- MoP (space group Pnma, #62): GGA-PBE D(E) averaged from about 0.2 eV below to about 0.2 eV above EF 0.527 states/eV per atom
- Li₄AgInPb₂ (space group R3̄m, #166): PET-OMat-S (machine-learned potential) elastic stiffness constant C44 12.45 GPa
- HfCoNiSi2 (space group I-4m2), +0.5% uniaxial strain along [110]: PET-OMat-S (machine-learned potential) mean atomic volume 13.5 Å³ per atom
- CoPtSSe (space group P6̄m2, #187): MACE-MPA-0 (machine-learned potential) (remark: not the ground state; without LO-TO splitting) highest-frequency Γ mode without LO–TO splitting 210 cm-1
- rock-salt TiC (space group Fm3̄m, #225), uniaxial strain ε = +2% along [001]: GGA-PBEsol D_calc 4.946 g/cc, mean nearest-neighbour (NN) spacing 2.141 angstrom, minimum distance from Ti to its nearest neighbors 2.141 angstrom, maximum distance from Ti to its first-shell neighbors 2.192 angstrom, average transverse strain -0.354 %; vs expt.: unstrained TiC (cubic, Fm-3m): density = 4.94 g/cm³ (single crystal, 298 K)
- WMo3S8 (space group Pmm2): PET-OMAD-S+D3(BJ) (machine-learned potential) lowest zone-centre optic mode frequency (negative when imaginary) 37.70 cm-1
- FeCoPdCu (space group Pmmm, #47): GGA-PBEsol cell length a 3.483 angstrom, b 3.639 angstrom, lattice constant c 3.812 angstrom, D_calc 9.786 g/cc, mean nearest-neighbour (NN) spacing 2.519 angstrom, minimum distance from Pd to its nearest neighbors 2.519 angstrom
- CdZnSSe (space group P3m1), on the lattice of HgZnSSe: PET-OMAD-S (machine-learned potential) (remark: without LO-TO splitting) highest-frequency Γ mode without LO–TO splitting 313 cm-1
- In6Se5S (space group Cm): MACE-MPA-0+D3(BJ) (machine-learned potential) formation enthalpy -0.52 eV per atom
- NbN (space group I4₁md, #109), -2.25% (001) biaxial strain: GGA-PBE cell length a 2.845 angstrom, lattice constant c 10.44 angstrom, D_calc 8.403 g/cc, mean nearest-neighbour (NN) spacing 2.188 angstrom, minimum distance from N to its nearest neighbors 2.188 angstrom, maximum distance from N to its first-shell neighbors 2.254 angstrom; vs expt.: unstrained NbN (δ, cubic, B1 (rock-salt), Fm-3m): density = 8.47 g/cm³ (calculated from X-ray lattice constants)
- thortveitite-type Mn₂V₂O₇, uniaxial strain ε = +1.2% along [010]: vdW-DF maximum local spin moment 4.389 μ_B, strain energy 0.439 meV per atom, uniaxial stress (+ tensile, − compressive) 0.864 GPa; vs expt.: unstrained Mn2V2O7 (alpha, triclinic, P-1): ordered moment = 5.19 μB (single crystal, for Mn, 4 K, single-crystal neutron diffraction refinement)
- Bi3AsSeSTe4, sheet: GGA-PBEsol (remark: doubtful) ionization energy 5.17 eV
- TiS (space group P6₃mc, #186): BLYP (remark: doubtful: it includes the strain energy of another functional's geometry) formation enthalpy -1.00 eV per atom; vs expt.: TiS (P63/mmc): formation enthalpy = -65 kcal/mol (298 K)
- TiYSc₂O₆ (space group P4/mmm, #123): GGA-PBEsol magnetic moment 0.10 μB/atom
- InGaPAs (space group Cm, #8): MACE-MPA-0+D3(BJ) (machine-learned potential) formation enthalpy -0.24 eV per atom
- Cd₂TeS (space group Cm, #8): r2SCAN meta-GGA cell length a 7.624 angstrom, b 13.14 angstrom, lattice constant c 7.180 angstrom, D_calc 5.323 g/cc, mean nearest-neighbour (NN) spacing 2.622 angstrom, ∠(a, c) of the conventional cell 90.02 degrees
- BaSrPd₄Sb₄ (space group C2/m, #12): GGA-PBE D_calc 7.574 g/cc, mean nearest-neighbour (NN) spacing 2.823 angstrom, cell length a 12.06 angstrom, b 4.734 angstrom, lattice constant c 9.668 angstrom, ∠(a, c) of the conventional cell 115.3 degrees
- WSeTe, two-dimensional crystal, uniaxially strained by +1% along a shortest lattice vector, transverse dimensions unchanged: GGA-PBE electron affinity χ 3.43 eV
- Sb₄SeTe₅ (space group P1, #1), +3% (100) biaxial strain, out-of-plane dimension fixed: r²SCAN+D3(BJ) theoretical band gap 0.37 eV
- reidite (ZrSiO4) (space group I41/a): DFT-LDA electron band mass 3.25 mₑ
- Cr4GaAlC2 (space group P-6m2): WC theoretical band gap 0.00 eV
- Fe₃Co₂Ni (space group Cmmm, #65), uniaxial strain ε = -0.5% along [010]: MACE-MPA-0 (machine-learned potential) (remark: doubtful: it relaxed to a cell whose proportions differ from the given one's by over 8%) strain energy 0.180 meV per atom, uniaxial stress (+ tensile, − compressive) -0.988 GPa
- YScAlN₃ (space group P3m1, #156): DFT-LDA isotropic shear modulus μ (Hill approximation) 130.7 GPa, Hill Young's modulus EH 326.1 GPa, elastic stiffness constant C11 390.9 GPa, elastic stiffness constant C12 138.6 GPa, elastic stiffness constant C13 107.6 GPa
- Fe₂Ni (space group Fd3̄m, #227): WC D(E) averaged from about 0.2 eV below to about 0.2 eV above EF 0.873 states/eV per atom, spin polarization P close to the Fermi level -32.55 %, maximum local spin moment 1.944 μ_B